Calculations on La2BN3 [P21/c] with r²SCAN yield a density of 6.30 g/cm³, an energy above competing phases of 110 meV/atom and a cohesive energy of 6.20 eV/atom. Calculations on TiNi6Pt4ZnAl8 [P-6m2, hexagonal] with r²SCAN yield a computed band gap of 0.00 eV. With r2SCAN+rVV10, we obtain for CsRbPt [P6_3/mmc, hexagonal] a density of 6.71 g/cm³, an energy above competing phases of 87 meV/atom and a cohesive energy of 2.61 eV/atom. Calculations on Ta2Si3N6 [R-3m, rhombohedral] with r²SCAN yield a shear modulus of 95 GPa and a Young's modulus of 227 GPa. With r²SCAN, we obtain for V2AsSe [P-6m2, hexagonal] a bulk modulus of 90 GPa. With a hybrid's calculation of manganese's light (HSE06 ΔSCF on r2SCAN+U's structure, scaled to measurement), we obtain for CaLu2O4 [P4_122, tetragonal] an energy of Mn²⁺'s emission of 1.96 eV. With r²SCAN, we obtain for Hf3NbCo8 [R3m, rhombohedral] a volume of 13.5 Å³/atom. With r²SCAN, we obtain for the (110) surface of Lu3AlO6 [Cmc21] a surface energy of 1.17 J/m2.